DFT results

LDA gives cubic inverse perovskite Ca3GeO (+3% biaxial strain in the (001) plane) a reflectance (589 nm) of 39.25 %, a refractive index at 589 nm of 3.349, an absorption index k at 589 nm of 1.771, a refractive index at 193 nm of 0.803 and an absorption index k at 193 nm of 1.442.
r²SCAN predicts that Mo2Ni (I4/mcm) (+1.6% biaxial strain in the (001) plane, other dimensions held) has an electronic density of states near the Fermi level (within about 0.2 eV) of 1.016 states/eV per atom, a strain energy of 12.57 meV/atom and a ⟨σ∥⟩ (tension positive) of 9.072 GPa.
r²SCAN gives Sr2GeO2Te2 (C2/m) (at 1.5 GPa) a CBM effective mass of 1.47 m_0.
LDA predicts that tetragonal yttrium dicarbide has an electronic density of states near the Fermi level (within about 0.2 eV) of 0.238 states/eV per atom and an average electron speed at the Fermi level of 9.950 10⁵ m/s.
MACE-MPA-0 (machine-learned potential) gives TaNi2Al5 (I4/mmm) a GH of 82.71 GPa, a VRH-averaged elastic modulus E of 209.6 GPa, an elastic stiffness coefficient c11 of 234.8 GPa, an elastic stiffness coefficient c12 of 89.70 GPa, an elastic stiffness coefficient c13 of 113.6 GPa and an elastic stiffness coefficient c33 of 250.2 GPa.
HSE06 gives Pt5Pd (P4/mmm) an electronic density of states near the Fermi level (within about 0.2 eV) of 1.250 states/eV per atom.
r2SCAN+rVV10 predicts that Ti2CoCu (P4/mmm) (remark: doubtful) has a formation energy per atom of -0.24 eV atom⁻¹.
AM05 gives NbPt2 (Immm) (remark: doubtful: it includes the strain energy of another functional's geometry) a formation energy per atom of -0.73 eV atom⁻¹.
vdW-DF predicts that C2H8IN (C2/m) has a CBM effective mass of 0.87 m_0.
rVV10 gives C6H10O6 (C2) (at 4 GPa) a harmonic average of the effective mass of holes over crystal directions of 2.076 m_0.
PBEsol gives CeFe3B2 (P6/mmm) a calculated Eg of 0.00 eV.
r2SCAN+D3(BJ) predicts that C9H9NO2 (P-1) (remark: doubtful) has a harmonic average of the effective mass of holes over crystal directions of 9.002 m_0.
PBEsol predicts that BiGaSeO6 (P312) has a total (electronic + ionic) dielectric constant of 26.2.
HSE06 predicts that LaMnNP (P4/nmm) (+1.5% biaxial strain in the (001) plane) has a net magnetic moment μ of 0.47 Bohr magnetons per atom.
PBEsol gives Cs2Te5 (C2/m) an atomic volume of 40.0 A^3/atom.
rev-vdW-DF2 predicts that Ge5Si2C7 (R3m) has a formation energy per atom of 0.55 eV atom⁻¹.
HSE06+D3 gives β-arsenic telluride an atomic volume of 27.4 A^3/atom. When As2Te3 (C2/m) is measured, the volume is 28.25 Å³/atom (diffraction).
r2SCAN+D3(BJ) gives C32H34N2O2Se2 (P-1) a harmonic average of the effective mass of holes over crystal directions of 4.258 m_0.
PBEsol gives terbium oxysulfide (Tb2O2S) (I4/mmm) a highest spin moment of any atom of 5.800 μ_B. Measurements on Tb2O2S (P-3m1) find an ordered moment of 8.36 μB (for Tb, 1.5 K).
HSE06+D3 predicts that CdSb2S4 (R-3m) has a calculated Eg of 1.16 eV.
PBEsol gives Ti2Co4GaAl (P4/mmm) (P4/mmm order with 100% unlike pairs) an electronic density of states near the Fermi level (within about 0.4 eV) of 0.582 states/eV per atom, a degree of spin polarisation around EF of 37.80 % and a highest spin moment of any atom of 0.560 μ_B.
r²SCAN predicts that SrZnSn2 (Cmcm) has an atomic volume of 27.4 A^3/atom.
r²SCAN predicts that Sc2NbSb (Ama2) has a calculated Eg of 0.00 eV.
r2SCAN+D3(BJ) predicts that C12H16Cl2AuN4O2 (P-1) (at 4 GPa) has a longest Cl bond length in the first coordination shell of 2.543 Å and a dilatation ΔV/V of -15.57 %.